DFT results

At the DFT-HSE06 level, ordered WS₀.₅Se₁.₅ (P3m1) shows a calculated largest spacing between adjacent energy levels near the Fermi level of 1.265 eV and a calculated gap between the highest occupied and lowest unoccupied levels of 1.265 eV.
At the HSEsol level, NbNaKOF₅ (P4/nmm) shows a calculated largest spacing between adjacent energy levels near the Fermi level of 6.409 eV and a calculated gap between the highest occupied and lowest unoccupied levels of 6.409 eV.
According to PBEsol+D3(BJ), a neutral Zn vacancy (VZn) (site 1 of 4) in ZnCdSeTe (P1) (32-atom simulation cell) has a calculated largest spacing between adjacent energy levels near the Fermi level of 0.567 eV and a calculated gap between the highest occupied and lowest unoccupied levels of 0.000 eV.
At the DD-r²SCANH level, a Cr-for-Be substitution (CrBe) in zinc-blende beryllium telluride (1 out of 27) shows a calculated largest spacing between adjacent energy levels near the Fermi level of 1.296 eV, a net μ_spin per cell of 4 Bohr magnetons and a maximum local spin moment of 3.788 Bohr magnetons. Experimentally, undoped BeTe (zincblende, F-43m) has a band gap of 2.7 eV.
At the DFT-HSE06 level, CdPb₂S₂Se (I4/mmm) shows a calculated largest spacing between adjacent energy levels near the Fermi level of 0.618 eV and a calculated gap between the highest occupied and lowest unoccupied levels of 0.618 eV.
At the r²SCAN+D4 level, neutral antisite As on the Sb sublattice (AsSb) in Al₄InAs₄Sb (R3m) (40-atom simulation cell) shows a calculated largest spacing between adjacent energy levels near the Fermi level of 1.258 eV and a calculated gap between the highest occupied and lowest unoccupied levels of 1.258 eV.
According to DFT-HSE06, S substituting for O in Eu2OI2 (Ibam) (1 in 6) has a calculated largest spacing between adjacent energy levels near the Fermi level of 1.502 eV, a calculated gap between the highest occupied and lowest unoccupied levels of 1.502 eV, a net μ_spin per cell of 84 Bohr magnetons and a maximum local spin moment of 6.806 Bohr magnetons.
According to r²SCAN+D3(BJ)-ATM, a Br-for-Se substitution (BrSe) (site 2 of 5) in AlGa₇Te₃Se₅ (P3m1) (1 out of 15) (remark: doubtful) has a calculated largest spacing between adjacent energy levels near the Fermi level of 0.641 eV.
According to DFT-HSE06, a Cu-for-Zn substitution (CuZn) in ZnNaSeH (R3̄m) (1 out of 8) has a calculated largest spacing between adjacent energy levels near the Fermi level of 1.805 eV, a calculated gap between the highest occupied and lowest unoccupied levels of 1.027 eV, a net μ_spin per cell of 1 Bohr magnetons and a maximum local spin moment of 0.412 Bohr magnetons.
According to RS-DDH, a Ge-for-Si substitution (GeSi) in Sr₃SiO (Imma) (1 out of 8) has a calculated largest spacing between adjacent energy levels near the Fermi level of 0.550 eV and a calculated gap between the highest occupied and lowest unoccupied levels of 0.550 eV. In experiments on undoped Sr3SiO (Pnma), the band gap is 0.84 eV (powder, diffuse reflectance).
According to TASK, a Si-for-S substitution (SiS) in tetradymite Bi₂Te₂S (with 25% silicon) has a calculated largest spacing between adjacent energy levels near the Fermi level of 0.671 eV and a calculated gap between the highest occupied and lowest unoccupied levels of 0.000 eV. In the lab, undoped Bi2Te2S (R-3m) shows a band gap of 0.22 eV (polycrystal, from the Seebeck coefficient against temperature).
According to DFT-HSE06, Zn₂CdMg₂Se₅ (P1) has a calculated largest spacing between adjacent energy levels near the Fermi level of 2.235 eV and a calculated gap between the highest occupied and lowest unoccupied levels of 2.235 eV.
According to DFT (LDA), Ta substituting for Zn in ilmenite-type ZnSiO3 (R-3) (1 in 8) has a calculated largest spacing between adjacent energy levels near the Fermi level of 3.260 eV and a calculated gap between the highest occupied and lowest unoccupied levels of 0.000 eV.
According to DFT-HSE06, SrRh2P2 (P3221) has a calculated largest spacing between adjacent energy levels near the Fermi level of 0.444 eV and a calculated gap between the highest occupied and lowest unoccupied levels of 0.444 eV.
According to DSH, neutral antisite Ga on the Li sublattice (GaLi) (site 2 of 2) in GaInLi₂Te₄ (I4̄) (40-atom simulation cell) (remark: doubtful) has a calculated largest spacing between adjacent energy levels near the Fermi level of 1.571 eV.
At the HISS level, In substituting for Zn (site 1 of 3) in Mg2Zn3Se2Te3 (Cm) (1 in 9) shows a calculated largest spacing between adjacent energy levels near the Fermi level of 1.750 eV and a calculated gap between the highest occupied and lowest unoccupied levels of 0.000 eV.
According to DD-RSH-CAM, ZrSr₆O₈ (Fm3̄m) has a calculated largest spacing between adjacent energy levels near the Fermi level of 6.699 eV and a calculated gap between the highest occupied and lowest unoccupied levels of 6.699 eV.
According to GW (G0W0@r²SCAN), a neutral As vacancy (site 2 of 2) in Sr3Ga2As4 (C2/c) (36-atom cell) (remark: doubtful) has a calculated largest spacing between adjacent energy levels near the Fermi level of 0.414 eV.
At the DD-PBE0 level, a H-for-O substitution (HO) (next to 1 Hf and 2 Zr) in TiZr₂HfO₈ (C2/m) (1 out of 24) shows a calculated largest spacing between adjacent energy levels near the Fermi level of 2.724 eV, a calculated gap between the highest occupied and lowest unoccupied levels of 1.737 eV, a net μ_spin per cell of 1 Bohr magnetons and a maximum local spin moment of 0.753 Bohr magnetons.
At the rev-vdW-DF2 level, neutral H in an interstitial position (Hᵢ) in PbSrTeO₆ (P312) (27-atom simulation cell) shows a calculated largest spacing between adjacent energy levels near the Fermi level of 1.539 eV and a calculated gap between the highest occupied and lowest unoccupied levels of 0.000 eV.
According to DFT-HSE06, PbCd3S3Se (Cm) has a calculated largest spacing between adjacent energy levels near the Fermi level of 1.327 eV and a calculated gap between the highest occupied and lowest unoccupied levels of 1.327 eV.
According to HSE12, an In-for-Al substitution (InAl) in orthorhombic yttrium orthoaluminate (with 25% indium) has a calculated largest spacing between adjacent energy levels near the Fermi level of 7.239 eV and a calculated gap between the highest occupied and lowest unoccupied levels of 7.239 eV.
According to DFT-PBEsol, α-tungsten(VI) oxide (P4/nmm) has a calculated largest spacing between adjacent energy levels near the Fermi level of 0.566 eV and a calculated gap between the highest occupied and lowest unoccupied levels of 0.566 eV. In experiments on WO3 (P21/c), the band gap is 2.7 eV (n-type).
According to HSE12, an Ir-for-Ag substitution (IrAg) in β-silver aluminate (1 out of 8) has a calculated largest spacing between adjacent energy levels near the Fermi level of 1.970 eV and a calculated gap between the highest occupied and lowest unoccupied levels of 1.970 eV. As measured, undoped AgAlO2 (orthorhombic β, Pna21) has a band gap of 2.95 eV.